Computed values

| compound | space group | case | functional | remark | result | observed |
|---|---|---|---|---|---|---|
| Zr2GeSiO8 | I-4, No. 82 | Hf_{Zr} (site 2 of 2), 1 out of 4 | GGA-PBEsol | doubtful: it includes the strain energy of another functional's geometry | substitution energy E_sub -0.3 eV | - |
| D022 niobium trialuminide | I4/mmm, No. 139 | - | AM05 | - | density of states within about 0.4 eV of the Fermi energy 0.158 states/eV per atom | - |
| WGeSi | I4mm, No. 107 | - | GGA-PBEsol | doubtful: it includes the strain energy of another functional's geometry | enthalpy of formation -0.2 eV atom⁻¹ | - |
| Ta-W compound TaW | - | (010)-oriented film, around 9 Å thick, {110} surface in the parent cubic setting | PW91 | - | WF 4.8 eV | - |
| LaSbTe | P4/nmm | (101) surface, 7.9 Å film | GGA-PBEsol | - | E_vac − E_VBM 5.0 eV | - |
| GaInPSb | P3m1, No. 156 | (11-20) slab, 4.2 Å thick film | GGA-PBE | - | calculated band-gap energy 1.6 eV | - |
| Zn2Hg3SeTe4 | Cm, No. 8 | neutral V_{Te} (site 4 of 4), 30-atom supercell, referenced to the pure elements | SevenNet-0 (machine-learned potential) | - | defect formation energy 1.3 eV | - |
| bct elemental tin | I4/mmm, No. 139 | - | GGA-PBEsol | - | volume per atom 26 Å³/atom | volume = 29.51 Å³/atom (diffraction) |